Computed values

r2SCAN meta-GGA predicts that Sb$_2$GeO$_5$ (Cmc2$_1$, no. 36) has a cell volume per atom of 14.4 Å3/atom.
RS-DDH predicts that CsRbTe (F-43m) has a theoretical smallest direct gap of 3.730 eV.
MACE-MPA-0 (machine-learned potential) predicts that BeCdGeS3O (P1) has a cell volume per atom of 19.1 Å3/atom.
MS2 gives gamma-FeSi$_2$ ((001)-plane biaxial strain: +3.6%) an electronic density of states near the Fermi level (within about 0.2 eV) of 0.868 states/eV per atom, an average band velocity magnitude at E$_F$ of 4.136 10⁵ m/s, a ΔE vs. the undeformed cell of 13.37 meV atom⁻¹ and a ⟨σ$_∥$⟩ (tension positive) of 5.296 GPa.
SCAN predicts that Ta$_2$Zr$_2$MoP$_5$ (P$\bar{6}$m2, no. 187) has an electronic density of states near the Fermi level (within about 0.2 eV) of 0.588 states/eV per atom.
HSE06 hybrid DFT predicts that HfWSi (Pnma) has a theoretical E$_g$ of 0.00 eV.
In experiments on unstrained TeO3 (R-3c), the volume is 11.35 Å³/atom (diffraction). DFT (PBEsol) gives TeO3 (R-3c) (+2.4% biaxial strain in the (0001) plane) a cell volume per atom of 12.2 Å3/atom.
r2SCAN meta-GGA predicts that Al3BN4 (P-43m) (at 4.5 GPa) (remark: without LO-TO splitting) has a highest-frequency Γ mode without LO–TO splitting of 801 1/cm.
DFT (PBEsol) predicts that Ag$_2$Cu (P6$_3$/mmc, no. 194) (fixed Pt$_2$Cu cell) has a theoretical E$_g$ of 0.00 eV.
DFT (PBEsol) predicts that Cu2SiS3 (Cmc21) (+2% uniaxial strain along [100], other dimensions held) has a lowest ω$_{opt}$(Γ) (< 0 if imaginary) of 66.60 1/cm, a ⟨ε$_∞$⟩ of 9.120 and a n$_{avg}$ (long-wavelength limit, mean over directions) of 3.020.
PET-OMAD-S (machine-learned potential) gives In$_4$P$_2$AsSb (P$\bar{4}$m2, no. 115) (remark: without LO-TO splitting) a highest-frequency Γ mode without LO–TO splitting of 301 1/cm.
HSE06 hybrid DFT gives Be2SnGeP4 (I-4) (-1.5% biaxial strain in the (001) plane, other dimensions held) a theoretical E$_g$ of 1.53 eV.
r2SCAN meta-GGA predicts that LaBiO$_3$ (R$\bar{3}$, no. 148) has a cell volume per atom of 17.3 Å3/atom.
r2SCAN meta-GGA gives La$_2$MgZnN (P4/mmm, no. 123) (P = 4.5 GPa) a cell volume per atom of 21.4 Å3/atom.
DFT (PBEsol) gives KNaPbHgCl$_6$ (R3, no. 146) a formation energy per atom of -1.31 eV atom⁻¹.
HISS gives Ba$_2$GaNbO$_6$ (Fm$\bar{3}$m, no. 225) ((111)-plane biaxial strain: -3%) a theoretical smallest direct gap of 5.551 eV.